DFT results

Compound & Symmetry & Case & experiment & Functional & Remark & EA [eV] \\
\hline
Zn$_3$O$_2$S & Imm2 & (100) surface plane, 7.0 Å film & - & HSE06@PBE & - & 4.1 \\
SnHgCO & R3m & (11$\bar{2}$0) surface plane, 7.2 Å film & - & WC & - & 4.3 \\
HfSSe & - & sheet & - & SCAN & - & 5.0 \\
Ge$_2$STe & Cm & (010) surface plane, 12.1 Å film & - & r2SCAN & - & 4.1 \\
barium carbonate & C2/m & (100) surface plane, 10.1 Å film & - & PBEsol & - & 1.4 \\
Bi4SSeTe4 & C2/m & two-dimensional crystal, 2 layers & - & r2SCAN+rVV10 & - & 4.6 \\
ZrSiN$_2$O & Cc & (010) surface plane, 5.7 Å film & - & PBE & - & 3.8 \\
SnGeBi$_4$Te$_8$ & C2/m & two-dimensional structure, 1 layer & - & HSE06@PBE & - & 4.1 \\
Al$_3$GaPAs$_3$ & Cm & (010) surface plane, 6.0 Å film & - & PBEsol+D3(BJ) & - & 5.0 \\
ferroelectric sodium nitrite & - & (100) surface plane, 7.1 Å film & - & LAK & - & 3.0 \\
AlGaP$_2$ & P3m1 & (11$\bar{2}$0) surface plane, 7.6 Å film & - & SCAN & - & 3.9 \\
InCl & - & (001) film, about 9 Å thick, with Li for the outermost In & - & PBEsol & - & 3.5 \\
AlInSc$_3$N$_5$ & I4mm & (110) surface plane, 8.9 Å film & - & PBE & - & 3.0 \\
LiSnSb & Cmc21 & (100) surface, 8.5 Å film & - & PBEsol & - & 3.9 \\
alpha-molybdenum(IV) telluride & - & two-dimensional structure, 2 layers & MoTe2 (P63/mmc): electron affinity = 4.14 eV (film, 5.6 nm, UPS valence edge combined with the Tauc gap) & HSE06@PBE & - & 3.5 \\
MoSnO$_5$ & P2$_1$/m & two-dimensional structure, 1 layer & - & HSE06@PBE & - & 5.2 \\
PbGeAs$_2$ & Cm & two-dimensional structure, 2 layers & - & LDA & - & 4.7 \\
disilicon dinitride oxide & Cmc2$_1$ & (010) surface plane, 11.0 Å film & - & PBEsol & - & 3.5 \\
AlB$_2$N$_3$ & - & two-dimensional structure & - & r2SCAN & - & 1.3 \\
zinc-blende ZnSe & F-43m & (110) surface, 10.0 Å film & electron affinity = 4.12 eV ((110) face, photoemission ionisation energy minus band gap) & PBE+D4 & - & 3.8 \\
Pb$_2$SSe & R$\bar{3}$m & (11$\bar{2}$0) surface plane, 4.2 Å film & - & LAK & - & 3.0 \\
GaInSTe & - & two-dimensional structure & - & PBE & doubtful & 3.6 \\
Ge$_4$H & - & two-dimensional structure & - & PBE & - & 4.2 \\
ZnSnSe$_2$ & R3m & two-dimensional structure, 1 layer & - & PBE+D3(BJ) & doubtful & 4.9 \\
tetragonal GeS2 & I-42d & (110) surface, 7.9 Å film & - & r2SCAN & - & 4.6 \\
marcasite-type OsP2 & Pnnm & (010) surface, 11.8 Å film & - & PBE & - & 4.8 \\
AlGaN$_2$ & - & (11$\bar{2}$0)-oriented slab, about 8 Å thick & - & PBE & - & 3.6 \\
Hf2S3Se & Cm & sheet, 1 layer & - & rVV10 & - & 5.2 \\
scheelite SrWO4 & I41/a & (001) surface, 8.9 Å film & - & LDA & - & 3.0 \\
Mo2SSe3 & P2/m & sheet, 2 layers & - & PBE & - & 4.1 \\
LiBeAs & - & (100) film, about 9 Å thick (on the ordered crystal's own axes) & - & PBEsol & - & 3.2 \\
GeAsSe & Pnna & sheet, 2 layers & - & PBE+D3(BJ) & - & 3.9 \\